V3N2 (space group No. 167)
functional: PBEsol
volume: 9.6 Å³ per atom

YbPt5 (space group No. 191)
functional: r²SCAN
volume: 17.9 Å³ per atom

MgMn2F6 (space group No. 148)
functional: PBEsol
volume: 15.2 Å³ per atom

BaPt2Al2 (space group P4/nmm)
functional: PBEsol
volume: 20.6 Å³ per atom

V4Rh (space group C2/m)
functional: r²SCAN
volume: 13.2 Å³ per atom

TaW8 (space group No. 139)
functional: PBEsol
volume: 15.8 Å³ per atom

Zr2AlC (space group No. 63)
functional: PBEsol
volume: 17.0 Å³ per atom

NbIr3 (space group No. 194)
functional: r2SCAN+SOC
volume: 14.8 Å³ per atom
experiment: NbIr3 (Pm-3m): volume 14.75 Å³/atom (diffraction)

InSnSb (space group R3m)
functional: PBEsol
volume: 28.7 Å³ per atom

Ca2AuN (space group Cmcm)
functional: r²SCAN
volume: 19.8 Å³ per atom
experiment: volume 19.89 Å³/atom (diffraction)

HoSF (space group P4/nmm)
functional: r²SCAN
remark: doubtful: the run may have ended in a false, metastable or unconverged electronic or spin state
volume: 16.1 Å³ per atom
experiment: volume 16.11 Å³/atom (diffraction)

CsAcCl4 (space group No. 227)
functional: PBEsol
volume: 33.2 Å³ per atom

V3Ir5 (space group No. 38)
functional: MS1
volume: 13.5 Å³ per atom

Rh2WO6 (space group No. 136)
functional: r2SCAN+SOC
volume: 10.8 Å³ per atom

Cu4GaTe5 (space group R3m)
functional: r²SCAN
volume: 25.9 Å³ per atom

BaBiO3 (space group P-1)
functional: MACE-MPA-0 (machine-learned potential)
volume: 17.2 Å³ per atom
experiment: BaBiO3 (C2/m): volume 16.35 Å³/atom (diffraction)